Calculated properties

Ti2InN [R-3m, No. 166] / DFT-PBEsol / DOS within ~0.4 eV of E_F: 0.596 states/eV per atom
Ir8Cu(110) surface [I4/mmm, No. 139], 11.4 Å slab / r2SCAN+SOC (remark: doubtful: it includes the strain energy of another functional's geometry) / surface formation energy: 3.0 J/m²
Mg2RhAu [P4/mmm, No. 123], Cu replacing Au (CuAu), site fraction 1/8 / DFT-PBEsol / DOS within ~0.4 eV of E_F: 0.298 states/eV per atom
InCrO2(11-20) surface [R-3m, No. 166], 7.5 Å slab / DFT (LDA) (remark: doubtful: it includes the strain energy of another functional's geometry) / surface formation energy: 1.7 J/m²
ScCuSnSe2Te [Cmcm], (010) surface, 13.4 Å film / DFT-HSE06 / ionization potential: 4.2 eV
SbBrCl3 [P1, No. 1], neutral Cl vacancy (VCl) (site 4 of 6), 30-atom host supercell, chemical potentials taken from the elemental phases / rMS-RPBEl (remark: doubtful: it includes the strain energy of another functional's geometry) / formation energy: 0.8 eV
ScRuSi(10-10) surface [P-62m, No. 189], 11.9 Å slab / r2SCAN+SOC (remark: doubtful: it includes the strain energy of another functional's geometry) / surface formation energy: 2.3 J/m²
MoWFe4Pt6 [I4/mmm, No. 139] / PET-OMat-S (machine-learned potential) / polycrystalline shear wave velocity: 2.526 km s⁻¹ / θ_D^el: 343.9 K
Zn4STe2Se [Pm, No. 6] / GW (G₀W₀@PBE) / calculated E_gap: 1.5 eV
Hg7STe6 [I-4m2, No. 119], neutral Hg vacancy (VHg) (site 1 of 4), 28-atom host supercell, chemical potentials taken from the elemental phases / DFT (LDA) / formation energy: 1.5 eV
C3NH5Br [P-1, No. 2] / HSE06+D3 / volume per atom: 11 Å3/atom [experiment: volume = 10.66 Å³/atom (100 K, diffraction)]
In6AlSb7 [P1, No. 1], neutral In vacancy (VIn) (site 4 of 6), 28-atom host supercell, chemical potentials taken from the elemental phases / DFT-PBEsol (remark: doubtful) / formation energy: 2.2 eV
Cd4ZnS4Te [R3m, No. 160], Cu replacing Cd (CuCd) (site 4 of 4), site fraction 1/16 / DFT-r2SCAN / substitutional energy: 1.4 eV
Mn3Ga [P2_1/m, No. 11] / PBEsol+DMFT / maximum long-time d-shell magnetic moment in the paramagnetic phase: 1.665 Bohr magnetons / largest instantaneous d-shell moment m_inst: 2.533 Bohr magnetons
Y3PtZn2 [P-3m1, No. 164] / DFT-HSE06 / DOS within ~0.2 eV of E_F: 0.497 states/eV per atom
Y2BiO2 [I4/mmm], S substituting for O, 1 in 10 / DFT (LDA) / DOS within ~0.4 eV of E_F: 0.140 states/eV per atom
CrAuF6 [R-3], neutral F interstitial, 32-atom cell / AK13 (remark: doubtful: the moment doesn't fit the electron count, so bands are partly filled on this k-mesh) / net spin magnetization integrated over the cell: 7.237 Bohr magnetons / largest local magnetic moment (spin contribution): 2.724 Bohr magnetons
SrO2(010) surface [Immm, No. 71], 10.9 Å slab / GW (G₀W₀@r2SCAN) / calculated minimum direct band gap: 4.598 eV
MgSO4 [I4_1/amd, No. 141] / mTASK / calculated E_gap: 9.2 eV
Ta2Nb2C3, thin (11-20)-oriented layer, ~8 Å thick, indexed on the ordered crystal's axes, outermost Ta replaced by W / DFT-PBEsol / DOS within ~0.2 eV of E_F: 0.530 states/eV per atom
Sn3TeSe8 [R-3m, No. 166], nanosheet, 2-layer / sX-LDA / calculated E_gap: 0.4 eV
Nb3Se2 [I4/mmm], sheet, 2 layers / r2SCAN+D3(BJ) (remark: doubtful) / work function Φ: 4.0 eV
TiS5 [Cmcm, No. 63] / MACE-MPA-0+D3(BJ) (machine-learned potential) / E_form: -0.7 eV per atom
Ti6NiAs2, thin (10-10)-oriented layer, ~12 Å thick, indexed on the ordered crystal's axes, outermost Ti replaced by Hf / DFT-PBEsol / calculated E_gap: 0.0 eV
Mg2IrSi2 [P4/mbm, No. 127], neutral interstitial Ir (Ir_i), 40-atom supercell / DFT-PBEsol / DOS within ~0.4 eV of E_F: 0.225 states/eV per atom
Y3ScRu6Ni2 [R3m, No. 160] / DFT-r2SCAN / volume per atom: 17 Å3/atom
Ga3N2P [P31m, No. 157], C replacing N (CN) (site 2 of 2), site fraction 1/12 / DFT (LDA) / calculated energy gap between occupied and unoccupied states: 0.000 eV
ScZr3Ru4(10-10) surface [R-3m, No. 166], 5.3 Å slab / DFT-HSE06 / work function Φ: 3.5 eV
MgTe [R-3m, No. 166], nanosheet, 1L / rVV10 / ionization potential: 6.0 eV
ScIrNiIn [F-43m, No. 216], neutral Sc on the Ir site (ScIr), 32-atom host supercell, chemical potentials taken from the elemental phases / DFT-PBEsol / formation energy: 1.8 eV
LaCr2P2(101) surface [I4/mmm, No. 139], 10.7 Å slab / DFT-PBEsol (remark: doubtful) / magnetic moment per atom: 0.3 μB per atom
AlGa3O4 [C2, No. 5] / MACE-MPA-0 (machine-learned potential) / bulk elastic modulus: 90 GPa